DFT results

| compound | symmetry | case | theory | remark | result | experimental value |
|---|---|---|---|---|---|---|
| GdIr4B4 | P42/n | - | DFT (r2SCAN) | - | computed energy band gap 0.00 eV | - |
| CuAsSe | Pnma | - | hybrid DFT (HSE06) | - | computed minimum vertical gap between the valence and conduction bands 0.25 eV | - |
| Mg₃Mn₃Fe₁₀As₈ | P4mm | - | DFT (r2SCAN) | - | volume 15.2 Å^3/atom | - |
| CaAc₂P₂ | P4/nmm | - | PBEsol, harmonic | - | lowest Γ-point optical phonon frequency (PBEsol, negative if imaginary) 17 cm⁻¹; PBEsol wavenumber of the highest mode at q = 0 with no LO-TO correction 257 cm⁻¹; PBEsol-calculated frequency of the lowest-lying cell-doubling phonon (negative for an unstable mode) 8 cm⁻¹; largest imaginary phonon frequency from PBEsol (shown as negative, 0 if none) 0 cm⁻¹; ω_max (PBEsol phonons) 262 cm⁻¹; ⟨ω_ph⟩ from PBEsol 139 cm⁻¹ | - |
| TlCrS₂ | R3m | - | DFT (r2SCAN) | the magnetic order is undecided | maximum local magnetic moment 2.82 Bohr magnetons; magnetic polarization J 0.42 T; magnetic energy difference ΔE = E_other − E_FM (lowest-energy other order) 1 meV per magnetic atom | TlCrS2 (phase not stated): saturation moment per atom = 0.497 μB (powder, 3 K) |
| TiCl₃ | C2 | - | r²SCAN+U+rVV10 | - | calculated density 2.75 g cm⁻³ | TiCl3 (hexagonal): density = 2.64 g/cm³ (298 K) |
| K₂H₂F₃(HF₂) | C2 | - | hybrid DFT (HSE06) | - | computed energy band gap 8.84 eV | - |
| NpCu₂Si₂ | I4/mmm | non-spin-polarized | DFT (r2SCAN) | - | volume 15.2 Å^3/atom | - |
| NbTc | Pm3̄m | - | DFT (r2SCAN) | - | ΔH_f -0.42 eV/atom | - |
| Ta₃NbC₄ | Pm3̄m | - | DFT (r2SCAN) | - | G 226.8 GPa; Young's modulus of elasticity 555 GPa | - |
| Mg₂NiGa | Fm3̄m | - | DFT (r2SCAN) | - | volume 15.7 Å^3/atom | - |
| Ba₃Cu₆O₈Br₂ | P4/mmm | - | r²SCAN+rVV10 | - | volume 18.3 Å^3/atom | - |
| NaLaS2 | R-3m | - | r²SCAN+rVV10 | - | calculated density 3.74 g cm⁻³; decomposition energy ΔE_d (compound minus competing phases) -43 meV per atom; cohesive energy 5.01 eV/atom | - |
| Ba₃Co₂FeO₈ | P3m1 | - | r²SCAN+U | - | calculated density 5.69 g cm⁻³; decomposition energy ΔE_d (compound minus competing phases) 70 meV per atom; Fermi-level density of states 0.20 per eV per atom | - |
| MgFeO3 | R3 | - | r²SCAN+U | - | calculated density 4.34 g cm⁻³ | - |
| Mg₂(PO₄)Cl | Pna2₁ | - | DFT (r2SCAN) | - | calculated density 2.85 g cm⁻³; decomposition energy ΔE_d (compound minus competing phases) 3 meV per atom; cohesive energy 5.16 eV/atom | - |
| InS | Pnnm | - | hybrid DFT (HSE06) | - | computed minimum vertical gap between the valence and conduction bands 2.54 eV | smallest direct gap = 2.58 eV (orthorhombic, single crystal, 10 K, optical absorption) |
| CaSiP₂ | I4̄2d | - | r²SCAN+rVV10 | - | calculated density 2.53 g cm⁻³; decomposition energy ΔE_d (compound minus competing phases) 30 meV per atom; cohesive energy 4.33 eV/atom | - |
| NbMo2CoB3 | Cmcm | - | DFT (r2SCAN) | - | compression modulus 302 GPa | - |
| CdGaS₂Cl | P3m1 | - | vdW-DF-cx | - | computed energy band gap 1.02 eV | - |
| CrRhTe₂ | P3̄m1 | - | DFT (r2SCAN) | - | volume 21.5 Å^3/atom | - |
| Li₃Nd₂LuS₆ | P3̄m1 | - | DFT (r2SCAN) | - | ΔH_f -2.04 eV/atom | - |
| Sr₂LaTa₃O₁₁ | Immm | - | hybrid DFT (HSE06) | - | computed energy band gap 4.58 eV | - |
| Ag₂CrO₄ | I4̄2d | - | r²SCAN+U | - | ΔH_f -1.09 eV/atom | Ag2CrO4 (Pnma): formation enthalpy = -712 kJ/mol, or -1.05 eV/atom (298 K) |